Boltzmann equation in r²SCAN gives CuMnGaS₃ (No. 8) a wave-like tunneling fraction of the lattice thermal conductivity at 300 K from the Boltzmann transport equation with r2SCAN of 1.59 % and a mean relative phonon linewidth at 300 K (r2SCAN) of 2.5 %.

HSE06 predicts that KBaPO₄ (No. 62) has a computed lowest direct bandgap of 6.91 eV and a computed E_gap with SO coupling of 6.91 eV.

G0W0 from r²SCAN gives Ta₂V₃Ge (No. 194) a G0W0 electron lifetime at 2 eV of 7.1 fs, an inelastic mean free path (IMFP) of 2 eV electrons from G₀W₀ of 1.5 nm, an inelastic mean free path (IMFP) of 5 eV electrons from G₀W₀ of 0.4 nm, a hot-hole lifetime at 2 eV (G0W0) of 3.0 fs and an inelastic mean free path (IMFP) of 2 eV holes from G₀W₀ of 0.6 nm.

HSE06 predicts that NaLaScSbO₆ (No. 7) has a computed lowest direct bandgap of 5.72 eV.

PBEsol gives ScNiAl2 (Cmcm) a shear modulus μ of 69 GPa and a Young's modulus of 172 GPa.

r²SCAN with the gap of HSE06, with independent particles gives MgMnZr2O6 (R3) an optical constant k of the film at 248 nm of 0.17 and an index of refraction of the film at 248 nm of 2.26.

HSE06, with r²SCAN's spin-orbit correction predicts that Ba₂MgO₃ (No. 15) has a computed photodiode band gap of 5.09 eV.

r²SCAN+U predicts that alpha-NaFeO₂ has a volume of 10.6 Å³ per atom. In the lab, NaFeO2 (Pna21) shows a volume of 13.60 Å³/atom (diffraction).

r²SCAN+rVV10 predicts that AuScS2 (R-3m) has a computed VBM–CBM gap of 1.30 eV.

HSE06 gives InGa₂AlO₆ (No. 15) an aa component of the lattice thermal conductivity tensor at 300 K (phonon Boltzmann equation, DFT-HSE06) of 9.84 W/m·K, a phononic thermal conductivity κph parallel to the crystallographic b axis at 300 K from the BTE at the HSE06 level of 11.41 W/m·K, a HSE06 κph(300 K) along the crystallographic c axis from the Peierls–Boltzmann equation of 15.59 W/m·K, a phonon mean-free-path at a normalised accumulated thermal conductivity of 0.5 at 300 K (Peierls–Boltzmann equation, HSE06) of 109.5 nm, a κL,avg (300 K, isotopically pure, BTE, HSE06) of 12.41 W/m·K and a relative weight of the four-phonon channel in the scattering of phonons that carry heat, from HSE06-based Boltzmann transport at 300 K of 4.0 %.

r²SCAN+rVV10 predicts that Li₂ZnGeO₄ (No. 7) has a B0 of 94 GPa.

r2SCAN predicts that the (021) surface of Nd2Pt3Sn5 (Cmc21) has a surface energy of 0.92 J m-2.

HSEsol gives Rb2HgSnTe4 (I-42m) a computed lowest direct bandgap of 1.67 eV, a mass density of 5.85 g cm⁻³ and an energy relative to competing phases of -16 meV atom⁻¹.

HSE06 predicts that β-PrZnPO (R-3m) (remark: 4f levels left out) has a computed VBM–CBM gap of 2.01 eV.

Boltzmann equation in r²SCAN+rVV10 gives CuIn₃P₂Te₂ (No. 115) a wave-like tunneling fraction of the lattice thermal conductivity at 300 K from the Boltzmann transport equation with r2SCAN of 0.46 %, a lattice thermal conductivity anisotropy ratio κ_max/κ_min at 300 K (BTE, r2SCAN) of 1.58, a lowest directional κL at 300 K (r2SCAN, phonon BTE) of 7.88 W/m·K, an average frequency-normalised phonon linewidth at 300 K (Boltzmann transport, r2SCAN) of 0.80 % and an average κ_lat (r2SCAN+vdW, 300 K) of 10.93 W/m·K.

r2SCAN predicts that RuGa₁₂ (No. 229) has a mass density of 6.95 g cm⁻³, an energy relative to competing phases of 69 meV atom⁻¹, an atomisation energy per atom of 3.16 eV/atom and a DOS at EF of 0.27 per eV per atom.